r2SCAN run on Cu2CrO5 (copper chromium oxide) (I41/a, tetragonal) finished: mass density = 4.64 g/cm³, atomization energy per atom = 4.40 eV per atom
r²SCAN+rVV10 run on 1T-Lu2CCl2 (P-3m1, trigonal) finished: magnetic moment per atom = 0.00 μB per atom
r2SCAN run on Ca5(BO3)3F (Cm, monoclinic) finished: electronic dielectric permittivity εel (r2SCAN meta-GGA) = 2.79
PBEsol, fully quasi-harmonic run on Li2RhCdIn intermetallic (R-3m, rhombohedral) finished: direction-averaged CLTE (PBEsol, full QHA, T = 300 K) = 19.6 10⁻⁶/K
G0W0 with the Wannier-Mott model (from r²SCAN) run on cubic cesium tin chloride (Pm-3m, cubic) finished: lowest G₀W₀-BSE excitation energy at Q = 0 = 1.84 eV
PBE run on Mn5O8 (manganese oxide) (C2/m, monoclinic) finished: largest atom-resolved magnetic moment = 3.58 μ_B, μ_0M_s = 0.09 T, abs(P(EF)) = 100 %, energy by which FM order is favored over the best competing order = -108 meV per magnetic atom; vs experiment: ordered moment 2.4 μB (for Mn, 9 K, neutron powder diffraction)
r2SCAN run on ThRhH6 (thorium rhodium hydride) (P-6, hexagonal) finished: mass density = 8.44 g/cm³, atomization energy per atom = 3.48 eV per atom, D(EF) = 0.165 per eV per atom
r²SCAN+U+rVV10 run on Li5V2Mo3O10 (lithium vanadium molybdenum oxide) (P-1, triclinic) finished: enthalpy of formation = -2.23 eV per atom
r²SCAN+rVV10 run on CuCl2 (copper(II) chloride) (I-42d, tetragonal) finished: magnetic moment per atom = 0.00 μB per atom
HSE06 run on ZnPdF6 (R-3) finished: computed band-gap energy = 3.92 eV
r²SCAN+rVV10 run on Ba2Hf2Se5S (P21/m) finished: computed lowest direct bandgap = 0.76 eV
r2SCAN run on Ni3GaAl intermetallic (R-3m, rhombohedral) finished: magnetic moment per atom = 0.00 μB per atom
r2SCAN run on Tl3BrF2 (Cmcm, orthorhombic) finished: electronic dielectric permittivity εel (r2SCAN meta-GGA) = 3.87
r2SCAN run on NaCuNb2S4 (sodium copper niobium sulfide) (R-3m, rhombohedral) finished: mass density = 4.64 g/cm³, atomization energy per atom = 4.88 eV per atom
HSEsol run on Cs2ZrTe3 (cesium zirconium telluride) (Cmcm, orthorhombic) finished: magnetic moment per atom = 0.00 μB per atom
PBE run on Ta6V2O11 (tantalum vanadium oxide) (P-3m1, trigonal) finished: mass density = 9.56 g/cm³, signed distance to the hull of all other phases (positive above) = 100 meV/atom, atomization energy per atom = 7.16 eV per atom
HSE06 run on tetragonal dysprosium oxychloride (remark: 4f levels left out) finished: computed band-gap energy = 6.47 eV; vs experiment: optical gap 5.72 eV (tetragonal PbFCl-type, powder, diffuse reflectance spectroscopy)
PBE run on TiHg intermetallic (P4/mmm, tetragonal) finished: average volume per atom = 18.9 Å3/atom; vs experiment: volume 18.29 Å³/atom (diffraction)
r²SCAN0 run on Rb2SiF6 (rubidium hexafluorosilicate) (Fm-3m, cubic) finished: computed lowest direct bandgap = 10.99 eV, mass density = 3.55 g/cm³; vs experiment: density 3.3383 g/cm³ (293 K)
r2SCAN run on SrBr2 (strontium bromide) (Pbcn, orthorhombic) finished: enthalpy of formation = -2.40 eV per atom; vs experiment: SrBr2 (P4/n): formation enthalpy -717.97 kJ/mol (298 K)
PBE run on SrBeSi (strontium beryllium silicide) (P63/mmc, hexagonal) finished: magnetic moment per atom = 0.00 μB per atom
r2SCAN run on La4Mg3MnNi16 intermetallic (P-43m, cubic) finished: enthalpy of formation = -0.23 eV per atom
r2SCAN run on CsSb(PO4)2 (P-3, trigonal) finished: enthalpy of formation = -2.19 eV per atom
G0W0 with the Bethe-Salpeter equation (from r²SCAN) run on Ba2LuVO6 (barium lutetium vanadium oxide) (Fm-3m, cubic) finished: computed optical energy gap from BSE on top of G0W0 = 2.30 eV, lowest G₀W₀-BSE excitation energy at Q = 0 = 2.36 eV, computed exciton binding energy Eb accounted for in the optical band gap = 0.60 eV